Simulation summary

D024 HfPt3 (P63/mmc) by r2SCAN, from the Fermi surface → average unscreened plasma frequency 2.07 eV
Br4Cu3Rb (I222) by r2SCAN, of the electrons alone, at long wavelengths → refractive index 1.957, birefringence magnitude 0.138
BrCsF2 (P4/mmm) by HSE06, of the electrons alone, at long wavelengths → birefringence magnitude 0.201, refractive index 1.507
rhombohedral B2Mo by r2SCAN → mass density 7.11 g/cm³, E_compound − E_competing phases -51 meV atom⁻¹, D(E_F) 0.31 per eV per atom; vs measured: density = 7.12 g/cm³ (rhomb)
alpha-AlLiO2, gap: HSE06, wavelength: 589, thickness: 500 by r2SCAN with independent particles and HSE06's gap, at 589 nm → sub-direct-gap refractive index n(589 nm) 1.68, optical birefringence at λ = 589 nm (provided ħω is below the direct bandgap) 0.020
FHHgO (P212121) by r2SCAN+D4 → volume per atom 12.6 Å³/atom; vs measured: volume = 12.59 Å³/atom (diffraction)
BiLiO2 (Ibam) by r2SCAN → computed electronic band gap 2.75 eV
Se3TeZr3 (P63/m) by r2SCAN → heat of formation -1.37 eV atom⁻¹